Simulation summary

r2SCAN gives a (010)-oriented surface of triclinic Hf3TiO8 (P-1) (2 O termination above 2 O and 2 Hf, from the bulk band edges) an ionization energy of 7.6 eV.
r²SCAN+rVV10 on a learned potential's paths predicts that Sb diffusing interstitially in orthorhombic Ba2ZnSb2 (Ibam) (path: the easiest that leads in all three directions) has an activation energy for migration in all three dimensions of 0.91 eV.
r²SCAN with HSE06 band edges predicts that K on the Ba site (KBa) in hexagonal Ba4Nb2O9 (P63/m) (crystallographic site 4f, x/a = 1/3, y/b = 2/3, z/c = 0.14) (remark: further charges may be stable) has a (+1/−1) level relative to the valence band maximum of 1.11 eV and a (+1/−1) level's depth below the conduction band minimum of 4.05 eV.
HSE06 gives interstitial Cu in zinc-blende InP (F-43m) a (+1/0) level's depth below the conduction band minimum of 0.00 eV.
r2SCAN predicts that monoclinic GdBiO3 (Cm) has an E_form of -2.5 eV per atom.
r2SCAN gives a (112)-oriented surface of powellite (CaMoO4) (O termination above O, from the bulk band edges) an ionization energy of 7.8 eV.
Measurements on Ta2O5 (Amm2) find a band gap of 4.0 eV (powder, diffuse reflectance). Measurements on Ta2O5 (phase not stated) find a band gap of 3.85 eV (crystalline). r2SCAN predicts that B-Ta2O5 (C2/c) has a theoretical minimum direct energy gap of 3.85 eV and a theoretical Eg^SOC of 3.63 eV.
r2SCAN gives a (001)-oriented surface of layered perovskite BaLa2In2O7 (Ba2O2 termination above O, from the bulk band edges) an E_vac − E_CBM of 0.6 eV.
r2SCAN gives a (001)-oriented surface of tetragonal LaRu2Al2B (P4/mmm) (La termination above Al) an E_vac − EF of 2.2 eV.
HSE06 gives interstitial O in Bi12SiO20 (I23) a (+2/0) level relative to the valence band maximum of 0.82 eV, a (+2/0) level's depth below the conduction band minimum of 2.79 eV, a (0/−2) level relative to the valence band maximum of 1.54 eV and a (0/−2) level's depth below the conduction band minimum of 2.06 eV.
r²SCAN+rVV10 with HSE06 band edges predicts that interstitial Se (Se_i) in monoclinic ScSbSe3 (P21/m) (in the growth environment that most promotes this defect) (remark: further charges may be stable) has a formation energy E_f of the defect with charge 0 for a Fermi level at the top of the valence band of 1.11 eV and a formation energy E_f of the defect with charge -2 for a Fermi level at the top of the valence band of 2.51 eV.
r²SCAN+rVV10 with HSE06 band edges gives Se on the As site (SeAs) in rhombohedral Ba3Al3As5 (R-3c) (atomic position 18e: 0.63, 0, 0.25) a (+1/0) level relative to the valence band maximum of 1.85 eV, a (+1/0) level's depth below the conduction band minimum of 0.09 eV, a (0/−1) level relative to the valence band maximum of 1.85 eV and a (0/−1) level's depth below the conduction band minimum of 0.09 eV.